PBE gives V<sub>2</sub>W<sub>3</sub>N<sub>5</sub> (space group P-6m2) (+2.4% [0001] uniaxial strain) an average transverse strain of -0.505 %.
SevenNet-l3i5 (machine-learned potential) predicts that Mn<sub>6</sub>IrPd (space group P-6m2) has a formation energy from the elements of -0.08 eV per atom.
PET-OMAD-S (machine-learned potential) gives CdHg<sub>2</sub>S<sub>3</sub> (space group Cm) a B<sub>0</sub> of 59 GPa.
SevenNet-l3i5 (machine-learned potential) predicts that CsRbFCl (space group P4mm) has a B<sub>0</sub> of 12 GPa.
SevenNet-l3i5 (machine-learned potential) gives In<sub>3</sub>PAs<sub>2</sub> (space group I-4m2) a B<sub>0</sub> of 50 GPa.
PBE predicts that ordered Ta<sub>0.25</sub>Nb<sub>0.75</sub>C (space group Cmmm) (under biaxial strain of -1% in the (001) plane) has a maximum distance from C to its first-shell neighbors of 2.245 Å and an out-of-plane strain normal to (001) of 0.590 %.
rVV10 gives SrCeNiO<sub>4</sub> (space group I4mm) (remark: doubtful) an electronic density of states near the Fermi level (within about 0.2 eV) of 0.625 states/eV per atom and a spin polarization around the Fermi energy of 50.26 %.
PBE gives sinoite (disilicon dinitride oxide) a hole conductivity effective mass (directional harmonic mean) of 2.463 m₀.
SevenNet-l3i5+D3(BJ) (machine-learned potential) predicts that KBiZr2O6 (space group Amm2) has a cell volume per atom of 14.7 Å3/atom.
WC+SOC gives fcc cobalt (remark: doubtful) an electronic density of states near the Fermi level (within about 0.4 eV) of 2.295 states/eV per atom.
PBEsol gives WHfCN (space group P4/mmm) a cell volume per atom of 10.9 Å3/atom.
r²SCAN gives In<sub>3</sub>Al<sub>3</sub>N<sub>4</sub>As<sub>2</sub> (space group P3m1) (+1.5% biaxial strain parallel to (0001), zero out-of-plane strain) a mean nearest-neighbour (NN) spacing of 2.127 Å, a shortest center-to-vertex distance in the As coordination polyhedron of 2.355 Å and a maximum distance from As to its first-shell neighbors of 2.668 Å.
PBEsol gives ordered Zr<sub>0.25</sub>Ti<sub>0.75</sub>O<sub>2</sub> (space group Cm) an average electron effective mass of 0.66 m₀.
PBEsol gives Pb2TiSnO6 (space group I4mm) (-1.5% biaxial strain in the (001) plane, other dimensions held) a mean nearest-neighbour (NN) spacing of 2.061 Å, a shortest center-to-vertex distance in the O coordination polyhedron of 1.874 Å and a maximum distance from O to its first-shell neighbors of 2.065 Å.
When NaNbS2 (P63/mmc) is measured, the volume is 17.81 Å³/atom (diffraction). PET-OMAD-S (machine-learned potential) gives NaNbS<sub>2</sub> (space group P6<sub>3</sub>/mmc) a cell volume per atom of 17.5 Å3/atom.
SevenNet-0+D3(BJ) (machine-learned potential) predicts that HfSiN2O (space group Cc) has a VRH shear modulus G of 45.71 GPa, a modulus of elasticity (Hill average) of 122.8 GPa, a Poisson's ratio from the Hill-averaged bulk and shear moduli of 0.343, a longitudinal acoustic velocity (polycrystalline average) of 5.894 km/s, a transverse elastic wave velocity in the polycrystal of 2.884 km/s and a θ<sub>D</sub>^el of 389.8 K.
PBEsol predicts that Na<sub>2</sub>Ge<sub>2</sub>Se<sub>5</sub> (space group Cmcm) (-0.8% [010] uniaxial strain) has a maximum distance from Se to its first-shell neighbors of 2.396 Å and an average transverse strain of 0.245 %.
PBE predicts that a sheet of Ge2Sc2S5 has an electron affinity χ of 5.03 eV.
PBE+D3(BJ) predicts that ordered In<sub>0.8</sub>Ga<sub>0.2</sub>Bi (space group R3m) has a cell volume per atom of 37.7 Å3/atom.
PET-MAD-S 1.6 (machine-learned potential) predicts that GaAl<sub>5</sub>P<sub>3</sub>As<sub>3</sub> (space group Cm) has a VRH shear modulus G of 43.24 GPa, a modulus of elasticity (Hill average) of 108.2 GPa, a Poisson's ratio from the Hill-averaged bulk and shear moduli of 0.252, a Vickers hardness predicted by an empirical model of 6.529 GPa, a longitudinal acoustic velocity (polycrystalline average) of 6.251 km/s and a transverse elastic wave velocity in the polycrystal of 3.601 km/s.
LDA gives TiSiO4 (space group Cmmm) a hole conductivity effective mass (directional harmonic mean) of 1.778 m₀, a VRH shear modulus G of 152.7 GPa and a modulus of elasticity (Hill average) of 386.6 GPa.
PBE+D3(BJ) predicts that ScB<sub>5</sub>N<sub>6</sub> (space group R32) (remark: doubtful) has a hole conductivity effective mass (directional harmonic mean) of 2.711 m₀.
HSEsol predicts that a 2D sheet of BiSbSeTe<sub>2</sub> has a computed energy band gap of 1.07 eV.
SevenNet-l3i5+D3(BJ) (machine-learned potential) gives Al<sub>4</sub>TeSe<sub>2</sub>S (space group P3m1) a second-order elastic constant C<sub>44</sub> of 6.25 GPa and a Poisson's ratio from the Hill-averaged bulk and shear moduli of 0.315.